HSE06@PBE run on InY2AlN4 (P-4m2), +1% axial strain in the [100] direction finished: calculated bandgap energy = 1.20 eV
MACE-MPA-0 (machine-learned potential) run on Fe2Co3Pt3 (P-4m2), +2.4% axial strain in the [001] direction finished: total energy per atom referenced to zero strain = 4.394 meV per atom, applied uniaxial stress (σ > 0 for tension) = 4.555 GPa
rSCAN run on Zr7NiSi8 (Pm), on the lattice of Ti7NiSi8 finished: density of electronic states g(E) within roughly 0.4 eV on either side of the Fermi level = 0.422 states/eV per atom
PET-OMat-S (machine-learned potential) run on Ni6GaBi (Pmm2) finished: ΔH_f = -0.03 eV atom⁻¹
DFT (PBE) run on InAlO3 (R3) (remark: doubtful: the result may have an error that comes from the set-up or the analysis) finished: mean first-shell distance ⟨R⟩ for the In site = 2.166 angstrom
PET-OMat-S (machine-learned potential) run on Cu2CoSnSe4 (copper cobalt tin selenide) (Fmm2), at a pressure of 3 GPa finished: atomic volume = 22.3 Å³/atom; vs lab value: Cu2CoSnSe4 (I-42m) at ambient pressure: volume 22.72 Å³/atom (diffraction)
HSE03 run on TlCl (thallium chloride) (F-43m) finished: calculated bandgap energy = 3.90 eV; vs lab value: TlCl (cubic, Pm-3m): band gap 3.2 eV
DFT (PBEsol) run on Sn3PbO4, two-dimensional (2D) nanosheet, -0.8% in-plane uniaxial strain perpendicular to the shortest lattice vector finished: total energy per atom referenced to zero strain = 0.542 meV per atom, in-plane uniaxial stress (+ tensile, − compressive) = -0.594 N/m
HSE06 hybrid DFT run on Cd4HgSe5 (I-4m2) finished: calculated bandgap energy = 1.10 eV
GFN1-xTB (tight binding) run on PbGe9 (R3m) finished: atomic volume = 25.9 Å³/atom
DFT (PBEsol) run on Y3GaN4 (Cmmm), cell parameters taken from Y3InN4 finished: Hill-averaged shear modulus G_H = 62.93 GPa, isotropic Young's modulus in the Voigt–Reuss–Hill (VRH) scheme = 163.5 GPa, VRH Poisson's ratio = 0.299, aggregate compressional wave velocity V_P = 6.121 km s⁻¹, polycrystalline shear wave velocity = 3.277 km s⁻¹
optB86b-vdW run on face-centered cubic actinium finished: atomic volume = 43.3 Å³/atom
GLLB-SC run on HfZrSe4 (P21/m), -1% axial strain in the [100] direction finished: calculated bandgap energy = 1.41 eV
DFT-LDA run on ZrMoCN (P3m1), +1.5% axial strain in the [0001] direction finished: density of electronic states g(E) within roughly 0.2 eV on either side of the Fermi level = 0.650 states/eV per atom, Fermi velocity averaged over the Fermi surface = 3.394 10⁵ m/s, total energy per atom referenced to zero strain = 2.573 meV per atom, applied uniaxial stress (σ > 0 for tension) = 5.511 GPa
GW (G0W0@PBE) run on wurtzite magnesium oxide (P63mc), (10-10) in-plane biaxial strain of +1% finished: calculated smallest direct gap = 5.513 eV; vs lab value: unstrained MgO (magnesia, Fm-3m): band gap 7.8 eV
rSCAN run on Pb2SnTiO6 (P4/mmm) (remark: doubtful: it includes the strain energy of another functional's geometry) finished: ΔH_f = -2.10 eV atom⁻¹
CHGNet 0.3.0+D3(BJ) (machine-learned potential) run on Sb2Te3 (antimony telluride) (R-3m), (0001) in-plane biaxial strain of -1.5% (remark: without LO-TO splitting) finished: highest Γ-point phonon frequency = 125 cm-1; vs lab value: unstrained Sb2Te3 (rhombohedral, R-3m): highest zone-centre phonon 165 cm⁻¹ (Raman spectroscopy)
HSE06@PBE run on MgCdZn2O4 (P3m1), +1.5% biaxial strain in the (0001) plane finished: calculated bandgap energy = 1.92 eV
DFT (PBE) run on ZnCuSi (P-62m) finished: calculated density = 5.954 g/cc, average nearest-neighbour interatomic distance = 2.473 angstrom, cell parameter a = 6.277 angstrom, c lattice constant = 3.850 angstrom, average nearest-neighbor distance at the 15-coordinate Zn site = 2.942 angstrom
SevenNet-l3i5 (machine-learned potential) run on VSeTe, sheet, -0.5% biaxial strain in its plane finished: total energy per atom referenced to zero strain = 0.472 meV per atom, average in-plane stress σ_2D (+ tensile, − compressive) = -0.439 N/m
DFT (PBE) run on Ti2NbMo3 (Cmmm), +2.4% biaxial strain in the (001) plane, other dimensions held finished: calculated bandgap energy = 0.00 eV
DFT (PBEsol) run on LaMnZn2 (P4/mmm), ferromagnetic configuration finished: net magnetization = 0.80 μ_B/atom
r2SCAN meta-GGA run on BaSr4 (R-3m) finished: ΔH_f = 0.01 eV atom⁻¹
MACE-MPA-0 (machine-learned potential) run on MgZnO2 (P3m1), P3m1 configuration, 50% heteroatomic pairs finished: atomic volume = 12.3 Å³/atom
DFT-LDA run on GeSi3C3Sn (P3m1) finished: density of electronic states g(E) within roughly 0.2 eV on either side of the Fermi level = 0.231 states/eV per atom
DFT (PBEsol) run on SnSi5 (I-4m2) finished: atomic volume = 22.1 Å³/atom
DFT (PBEsol) run on pyrargyrite Ag3SbS3 (R3c) finished: calculated bandgap energy = 0.41 eV; vs lab value: band gap 1.91 eV (single crystal, 300 K, optical absorption edge)
DFT (PBE) run on tetragonal lanthanum dicarbide (I4/mmm), at a pressure of 8 GPa finished: volume change = -7.317 %
DFT (PBE) run on Bi2O2Te (bismuth oxytelluride) (I4/mmm) finished: density of electronic states g(E) within roughly 0.2 eV on either side of the Fermi level = 0.048 states/eV per atom, Hill-averaged shear modulus G_H = 32.08 GPa, isotropic Young's modulus in the Voigt–Reuss–Hill (VRH) scheme = 83.64 GPa, elastic stiffness c11 = 132.2 GPa, elastic stiffness c12 = 65.41 GPa, elastic stiffness c13 = 41.69 GPa
r2SCAN meta-GGA run on GaAl2As3 (P3m1), (0001) in-plane biaxial strain of -1.2% finished: total energy per atom referenced to zero strain = 3.683 meV per atom, average in-plane stress (σ_xx + σ_yy)/2 (tensile > 0) = -2.168 GPa
DFT (PBEsol) run on MgAl3B8 (Pmmm), (001) plane strained biaxially by +3.6%, remaining dimensions unchanged (remark: without LO-TO splitting) finished: highest Γ-point phonon frequency = 935 cm-1
DFT (PBEsol) run on SiC (silicon carbide) (P63/mmc) finished: ΔH_f = 0.43 eV atom⁻¹; vs lab value: SiC (phase not stated): formation enthalpy -65.3 kJ/mol (298 K, marked uncertain)